First-principles data

Formula	Symmetry	Case	experiment	Theory	Volume [Å^3/atom]
strontium manganate(VI)	P21/c	-	-	r2SCAN+U	14
Bi5La3O8I4Cl4	Pmm2	-	-	r2SCAN+rVV10	22
NbTiB4	P6/mmm	-	-	r²SCAN	9
Be31La2Si2	P-3	-	-	r²SCAN	10
Nb20Cs4S41	R3m	-	-	r2SCAN+rVV10	25
BeB2C2	Pmmn	-	-	r²SCAN	8
Hf2Te3	P3m1	-	-	r2SCAN+D4	27
Mo18Ti2HfFeNiS41	P1	-	-	r²SCAN	19
AlGa	P4/nmm	-	-	r²SCAN	17
Ta6Nb5V3B8C8	Cm	-	-	r²SCAN	10
Zr2NiSi4SbTe	P4mm	-	-	r²SCAN	19
BaSrMn2O5	Pbam	-	-	r2SCAN+U	13
Zr3NiTe6	P-31m	-	-	r²SCAN	27
lead dioxide	Pa-3	-	PbO2 (P42/mnm): volume = 13.88 Å³/atom (diffraction)	r²SCAN	16
ScSe3	P21/m	-	-	rev-vdW-DF2	23
GaBeB3O7	C2/m	-	-	HSE06	8
SnRu2Sc4Sr	Cmcm	-	-	r2SCAN+rVV10	23
BeCu2Mg3	Fd-3m	-	-	r²SCAN	15
Sr2YTaO6	P21/c	-	volume = 14.04 Å³/atom (293 K, diffraction)	r²SCAN	14
Mo5P6	Pm	-	-	r²SCAN	15
SnFeTa	F-43m	-	-	r²SCAN	18
In16Ag16PSe15S15At	P1	-	-	HSEsol	26
Zn5Cs2Te6	P-4m2	-	-	r2SCAN+rVV10	31
Ga4Ti5	P63/mcm	-	volume = 16.21 Å³/atom (diffraction)	r²SCAN	16
WBa4O7	P21	-	-	B3LYP	19
Ga6TaHf	P4/mmm	-	-	r2SCAN+rVV10	16
In10AgSe16	P-4m2	ISPIN = 1	-	r2SCAN+rVV10	26
Ac2AlP3	Pnma	-	-	r²SCAN	26
Ca16AuTi15O48	P1	-	-	r2SCANh	11
double perovskite SnMgLa2O6	-	-	-	r²SCAN	13
Co2RhPd2	I4/mmm	-	-	r²SCAN	13
GaRh3As2	Pnma	-	-	r2SCAN+rVV10	15